Benchmark for K2ZrO3 (Pnma)

Density
- calculated, HSE06: 3.34 g/cm³
- calculated, r²SCAN+rVV10: 3.44 g/cm³
- calculated, r²SCAN: 3.38 g/cm³
- calculated, HSE06+D3: 3.53 g/cm³
- measured: 3.3 g/cm³ (single crystal, X-ray density, X-ray diffraction)

Volume
- calculated, PBEsol: 17.6 Å³/atom
- calculated, r²SCAN: 17.81 Å³/atom
- calculated, PET-OMAD-S (machine-learned potential): 17.49 Å³/atom
- calculated, r²SCAN+rVV10: 17.48 Å³/atom
- calculated, HSE06+D3: 17.05 Å³/atom
- calculated, HSE06: 18.01 Å³/atom
- measured: 18.20 Å³/atom (diffraction)